DFT results

crystal & symmetry & system & theory & remark & total magnetic moment per atom [Bohr magnetons per atom] & lab value \\
\hline
Nb6Fe7 & R-3m & at 2 GPa & HISS & - & 1.25 & - \\
Na2IrF6 & P-31m & at 2.5 GPa & HSE06 & - & 0.11 & - \\
MoFe2Pt & I-4m2 & - & LDA & - & 0.61 & - \\
Cu2 Ni1 O4 Sn1 & P2/m & magnetic configuration: parallel & PBEsol & - & 0.25 & - \\
B2 Co1 O6 Sr2 & C2/m & (001) biaxial strain, ε = -1.5% & BEEF-vdW & - & 0.27 & - \\
Ag2 Ge2 Sm1 & I4/mmm & - & r2SCAN & - & 1.14 & - \\
Pd5 Si1 V1 & P4/mmm & cell parameters taken from TiPd5Si & PBEsol & - & 0.19 & - \\
Cr1 F6 Nb1 & P4/mmm & ferromagnetic & LAK & - & 0.19 & - \\
Cs1 Gd1 O2 & P63/mmc & (0001) biaxial strain, ε = +1.5% & HSE06 & - & 1.75 & - \\
CsCl-type CoSi & Pm-3m & (001) biaxial strain, ε = -4.5% & r²SCAN+SOC & - & 0.30 & - \\
Mn1 Ni1 Sn1 & P63/mmc & - & r2SCAN & - & 1.31 & - \\
Al3 Co4 & I4/mmm & - & r2SCAN & - & 0.82 & - \\
Mn3 Si1 & Pm-3n & - & PBEsol & - & 0.39 & - \\
Ni5 Pt4 & I4/mmm & +1.6% (001) biaxial strain, out-of-plane dimension fixed & r2SCAN & - & 0.63 & - \\
Co1 Fe1 Ga1 Ru1 & F-43m & - & PBEsol+SOC & - & 1.06 & - \\
Mn1 Ni6 Sn1 & P4/mmm & - & PBEsol & - & 0.58 & - \\
Co3 Fe3 Ni4 & P3m1 & - & HSE06 & - & 1.70 & Co3 Fe3 Ni4 (alloy, Fm-3m): saturation moment per atom = 1.459 μB (saturation magnetisation from 60-300 K extrapolated to 0 K) \\
Y2Ir2Co & Immm & at 15 GPa & WC & - & 0.17 & - \\
O3 Ru1 Ti1 & R-3m & - & PBEsol & - & 0.04 & - \\
VCrFe4 & F-43m & - & BEEF-vdW & doubtful & 1.48 & - \\
Fe1 Ge2 Nb1 & Pmmn & magnetic configuration: parallel & WC & - & 0.67 & - \\
Sr2Mn3Bi2O2 & I4/mmm & spins ferromagnetic & PBEsol & - & 0.96 & - \\
TiCo2PtAl2 & Amm2 & - & r2SCAN & - & 0.31 & - \\
Mn3Ni5 & Cmmm & +2% uniaxial strain along [010] & r2SCAN & - & 1.81 & - \\